First-principles data

Task: estimate the r²SCAN result for CdCoO2 in P-4m2 (remark: not the ground state).
Answer: density of states within about 0.2 eV of the Fermi level 0.166 states/eV per atom, mean Fermi velocity 2.235 10⁵ m/s, spin polarisation near the Fermi level -81.17 % and largest spin moment on one atom 2.649 μB

In experiments on Li2MnO3 (C2/m), the ordered moment is 2.29 μB (for Mn, roughly, at 10 K, by neutron diffraction, on a single crystal).
Q: What does r²SCAN give for layered Li₂MnO₃?
A: The largest spin moment on one atom is 2.729 μB.

Q: What does r²SCAN give for Al₂AsB₂N₃ in Cm (remark: doubtful: it includes the strain energy of another functional's geometry)?
A: The formation energy is -0.56 eV per atom.

Task: estimate the r²SCAN result for GdScTe₂ in R-3m (-1.6% uniaxial strain along [1-100]) (remark: doubtful).
Answer: density of states within about 0.2 eV of the Fermi level 0.648 states/eV per atom and spin polarisation near the Fermi level -14.51 %

Task: estimate the PBE+D3(BJ) result for PtSSe₃Ti in P3m1.
Answer: density 7.035 g/cm³, mean distance to the nearest neighbour 2.494 Å, lattice constant a 3.603 Å, lattice constant c 10.75 Å and mean distance from the Ti site to its 6 nearest neighbours 2.520 Å

Task: estimate the r²SCAN result for PbSrTi2O6 in I-42m (on the lattice of PbSrSn2O6) (remark: doubtful).
Answer: mean electron effective mass 0.73 electron masses

Task: estimate the BLYP result for LiMgP in P4/nmm.
Answer: formation energy -0.77 eV per atom

Task: estimate the PBE result for MoMn3Ge4 in R3 (remark: doubtful: it includes the strain energy of another functional's geometry).
Answer: formation energy -0.05 eV per atom

Q: What does PBEsol give for a freestanding sheet of Br₃Ru?
A: The largest spin moment on one atom is 0.677 μB.

Task: estimate the PBE result for Co₃NiSi₈ in Cmmm.
Answer: lattice constant a 7.605 Å, lattice constant b 10.74 Å, lattice constant c 3.790 Å, density 4.939 g/cm³, mean distance to the nearest neighbour 2.313 Å and shortest distance from Ni to its first shell of neighbours 2.342 Å

Q: What does r²SCAN give for CGeSnV in Pmm2 (on the lattice of GeSiCSn)?
A: The density of states within about 0.2 eV of the Fermi level is 0.597 states/eV per atom and the mean Fermi velocity is 4.068 10⁵ m/s.

Q: What does PBE give for PbMgSeTe in P3m1?
A: The volume is 37.6 Å³ per atom.